DFT results

Formula	Symmetry	Case	Theory	Remark	Result	measured
tetragonal WTaTi₂N₂	P4mm, #99	-	PBEsol	-	elastic constant C33 285.6 GPa; elastic constant C44 99.10 GPa; Drude ħω_p (rms average over x, y and z) 4.774 eV; ωp (basal plane) 5.673 eV; unscreened plasma frequency along c 2.007 eV; product of resistivity and electron mean free path, averaged over directions 8.547 10⁻¹⁶ Ω m²	-
trigonal MnW₂S₄Se₂	P3m1, #156	-	HSE06	not the ground state	electronic density of states near the Fermi level (within about 0.2 eV) 0.124 states/eV per atom; degree of spin polarisation around EF 99.97 %; maximum local spin moment 3.693 μ_B	-
Ge3Si2	R-3m	-	Tersoff (force field)	-	mean atomic volume 21.5 A^3/atom	-
tetragonal CoCeSiGe₂	I4mm, #107	-	HSE06	-	theoretical E_gap 0.00 eV	-
cubic AlNiMoTi	F4̄3m, #216	-	optB88-vdW	-	heat of formation -0.24 eV per atom	-
cubic perovskite lead titanate	-	-	HSE06	-	mean atomic volume 12.1 A^3/atom	PbTiO3 (P4mm): volume 12.67 Å³/atom (158 K, diffraction)
orthorhombic GaZr₅	Cmmm, #65	-	HSE06	doubtful: the average over energy may be far from the value at the Fermi level itself, and can even change the other way	electronic density of states near the Fermi level (within about 0.2 eV) 0.857 states/eV per atom	-
delta′-NbN	P63/mmc	+1% biaxial strain in the (11-20) plane	r2SCAN	-	out-of-plane strain normal to (112̄0) -0.621 %	-
orthorhombic MgSiN2	Pna21	+1.6% biaxial strain in the (001) plane	HSE06+BSE	-	BSE refractive index at 589 nm 2.157	-
hexagonal cadmium sulfide	P6₃mc, #186	1.5 GPa	Stillinger-Weber (force field)	-	mean atomic volume 24.2 A^3/atom	CdS (F-43m) at ambient pressure: volume 24.81 Å³/atom (diffraction)
CoCu2	P-3m1	-	HISS	-	electronic density of states near the Fermi level (within about 0.4 eV) 0.226 states/eV per atom; degree of spin polarisation around EF -6.99 %; maximum local spin moment 1.914 μ_B	-
Zr3V2Zn	P4/mmm	-	PET-OMAD-S (machine-learned potential)	not the ground state	bulk modulus B0 109 GPa	-
Zr2SiGeO8	I-4m2	+2% biaxial strain in the (110) plane	r2SCAN+D3(BJ)-ATM	-	theoretical E_gap 5.03 eV	-
rhombohedral AlGa₄BN₆	R3, #146	8 GPa	r2SCAN	-	mean atomic volume 9.8 A^3/atom	-
tetragonal Cu₂RhTa	I4/mmm, #139	-	r2SCAN	-	mass density 12.53 g/cm^3; average nearest-neighbor distance 2.628 Å; a-axis lattice constant 3.716 Å; lattice parameter c 7.888 Å; mean bond length between the Rh site and its 12 nearest neighbours 2.682 Å	-
rhombohedral Ni₂TiHfGe₂	R3m, #160	-	HISS	-	mean atomic volume 15.4 A^3/atom	-
tetragonal PbCdS₂	P4/mmm, #123	-	HSE06	-	mean atomic volume 23.5 A^3/atom	-
SrO2	Immm	-1% uniaxial strain along [100]	HSE06	-	theoretical E_gap 4.20 eV	-
Au2In2PdSb	R3m	-	BEEF-vdW	doubtful: it includes the strain energy of another functional's geometry	heat of formation -0.09 eV per atom	-
trigonal GeSi₅	P3m1, #156	-	PBEsol	-	mean atomic volume 20.5 A^3/atom	-
Cu2HgGeS2Te2	C2	-2% biaxial strain in the (010) plane	r2SCAN	without LO-TO splitting	highest optical phonon frequency at Γ 345 cm-1	-
LuCoH6	R-3m	+1.5% biaxial strain in the (0001) plane	r2SCAN	-	mean atomic volume 7.1 A^3/atom	-
Al3BN3P	P3m1	on the lattice of Ga3BN3P	rSCAN	-	theoretical E_gap 1.54 eV	-
Mg2HgZn5Se8	P3m1	+3% uniaxial strain along [11-20]	r2SCAN	-	lowest Γ-point phonon frequency excluding acoustic modes (imaginary reported as negative) 17.36 cm-1	-